Simulation summary

| Crystal | Space group | Case | Theory | Remark | Result | measured |
|---|---|---|---|---|---|---|
| Hf2ZrSiC4 | P3m1 | (11-20) surface plane, 5.2 Å film | HSE12s | - | ionization energy 3.90 eV | - |
| LaCoAs2 | I4/mmm | neutral arsenic vacancy (4-fold site), 32-atom cell | DFT-HSE06 | doubtful: the run may have ended in a false, metastable or unconverged electronic or spin state | density of states within about 0.4 eV of the Fermi level 0.228 states/eV per atom; spin polarisation near the Fermi level -13.38 %; net spin moment of the cell 16.45 μB; largest spin moment on one atom 2.076 μB | - |
| Sc4InSnC2 | P-6m2 | (11-20) surface plane, 5.0 Å film | DFT-r2SCAN | doubtful | density of states within about 0.2 eV of the Fermi level 0.242 states/eV per atom | - |
| AgAlSe2 | P42/m | (101) surface plane, 4.3 Å film | DFT-HSE06 | - | theoretical smallest direct gap 3.274 eV | bulk AgAlSe2 (chalcopyrite, I-42d): band gap 2.55 eV |
| scheelite-type CaMoO4 | I41/a | (001) surface plane, 5.7 Å film | HSE06@PBE | - | theoretical smallest direct gap 5.511 eV | bulk CaMoO4 (tetragonal scheelite, I41/a): band gap 3.79 eV (powder, UV-vis diffuse reflectance) |
| RuCo2CuAl4 | R-3m | neutral aluminum vacancy (next to 4 Co, 3 Cu and 1 Ru), 32-atom cell | optPBE-vdW | - | density of states within about 0.4 eV of the Fermi level 0.554 states/eV per atom | - |
| Sc4Pd2Al | R-3m | neutral Pd vacancy, 28-atom cell, from the pure elements | DFT-r2SCAN | - | defect formation energy 2.77 eV | - |
| Sr3Ta2O7 | I4/mmm | neutral oxygen vacancy (site 3 of 3), 24-atom cell, from the pure elements | MACE-MPA-0 (machine-learned potential) | - | defect formation energy 5.31 eV | - |
| V4AuAlC2 | P-6m2 | neutral Au-on-Al antisite, 32-atom cell, from the pure elements | DFT-HSE06 | doubtful: it includes the strain energy of another functional's geometry | defect formation energy 0.44 eV | - |
| Hf3Ti7Ga3Sb3 | P-62m | Ge substituting for Sb, 1 in 6 | DFT-r2SCAN | - | density of states within about 0.4 eV of the Fermi level 0.669 states/eV per atom | - |
| Ba2ScBiO6 | R-3 | neutral oxygen vacancy, 30-atom cell, from the pure elements | DFT-PBEsol | - | defect formation energy 2.17 eV | - |
| LaY2In6 | P6/mmm | neutral yttrium-on-indium antisite defect, 27-atom cell | DFT-r2SCAN | - | density of states within about 0.4 eV of the Fermi level 0.428 states/eV per atom | - |